First-principles data

vdW-DF-cx gives NiFe [P-6m2] a DOS near E<sub>F</sub> (about ±0.2 eV) of 0.880 states/eV per atom, a ⟨v<sub>F</sub>⟩ of 3.351 10⁵ m/s, a spin polarization around the Fermi energy of -52.66 % and a maximum local spin moment of 2.480 Bohr magnetons. Measurements on NiFe (alloy, Fm-3m) find an ordered moment of 2.6 μB (for Fe, neutron diffuse scattering).